{"formula": "Sr4CoAg3", "sg": "R-3m", "xc": "PBEsol", "remark": "not the ground state; without LO-TO splitting", "highest phonon wavenumber at q = 0 (without LO–TO splitting) [cm-1]": 131}
{"formula": "IrNi", "sg": "Pm-3m, no. 221", "xc": "HSE06", "remark": "without LO-TO splitting", "highest phonon wavenumber at q = 0 (without LO–TO splitting) [cm-1]": 261}
{"formula": "COS", "sg": "R3m, no. 160", "case": "at 1 GPa", "xc": "LDA", "remark": "without LO-TO splitting", "highest phonon wavenumber at q = 0 (without LO–TO splitting) [cm-1]": 2031, "measured": "COS (R3m): highest zone-centre phonon = 2004 cm⁻¹ (film, 65 K, infrared transmission at normal incidence)"}
{"formula": "ordered Mg0.75Zn0.25O", "sg": "Pmmm, no. 47", "xc": "PBEsol", "remark": "without LO-TO splitting", "highest phonon wavenumber at q = 0 (without LO–TO splitting) [cm-1]": 565}
{"formula": "AuAgGe4P4", "sg": "P2/c, no. 13", "xc": "PET-OMat-S (machine-learned potential)", "remark": "without LO-TO splitting", "highest phonon wavenumber at q = 0 (without LO–TO splitting) [cm-1]": 419}
{"formula": "Eu3Bi2", "sg": "R-3c, no. 167", "xc": "MACE-MPA-0 (machine-learned potential)", "remark": "doubtful: it relaxed to a cell whose proportions differ from the given one's by over 8%; without LO-TO splitting", "highest phonon wavenumber at q = 0 (without LO–TO splitting) [cm-1]": 114}
{"formula": "zinc-blende Sn0.5Ge0.5", "xc": "PBEsol", "remark": "without LO-TO splitting", "highest phonon wavenumber at q = 0 (without LO–TO splitting) [cm-1]": 229}
{"formula": "Ag2MgC2O6", "sg": "R-3, no. 148", "xc": "MACE-MPA-0 (machine-learned potential)", "remark": "without LO-TO splitting", "highest phonon wavenumber at q = 0 (without LO–TO splitting) [cm-1]": 1356}
{"formula": "ordered Ga2.5Al1.5N3As", "sg": "Cm, no. 8", "xc": "PET-OMat-S (machine-learned potential)", "remark": "without LO-TO splitting", "highest phonon wavenumber at q = 0 (without LO–TO splitting) [cm-1]": 695}
{"formula": "Ag2Au6BiSb", "sg": "C2, no. 5", "xc": "PET-OMAD-S (machine-learned potential)", "remark": "without LO-TO splitting", "highest phonon wavenumber at q = 0 (without LO–TO splitting) [cm-1]": 140}
{"formula": "NiGeO3", "sg": "R-3, no. 148", "xc": "rigid-ion Morse (force field)", "remark": "without LO-TO splitting", "highest phonon wavenumber at q = 0 (without LO–TO splitting) [cm-1]": 869}
{"formula": "Y2AgZn4Ga3", "sg": "P-4m2", "xc": "HSE06", "remark": "without LO-TO splitting", "highest phonon wavenumber at q = 0 (without LO–TO splitting) [cm-1]": 253}
{"formula": "HfZr2C2", "sg": "Immm, no. 71", "xc": "HSE06", "remark": "without LO-TO splitting", "highest phonon wavenumber at q = 0 (without LO–TO splitting) [cm-1]": 612}
{"formula": "ordered BaSrSi0.5Ge0.5S4", "sg": "Pm, no. 6", "xc": "PET-OMAD-S+D3(BJ) (machine-learned potential)", "remark": "without LO-TO splitting", "highest phonon wavenumber at q = 0 (without LO–TO splitting) [cm-1]": 535}
{"formula": "Ca2N", "sg": "R-3m, no. 166", "xc": "vdW-DF3-opt2", "remark": "without LO-TO splitting", "highest phonon wavenumber at q = 0 (without LO–TO splitting) [cm-1]": 407}
{"formula": "NpSbSe", "sg": "P4/nmm, no. 129", "xc": "PET-OMat-S (machine-learned potential)", "remark": "without LO-TO splitting", "highest phonon wavenumber at q = 0 (without LO–TO splitting) [cm-1]": 148}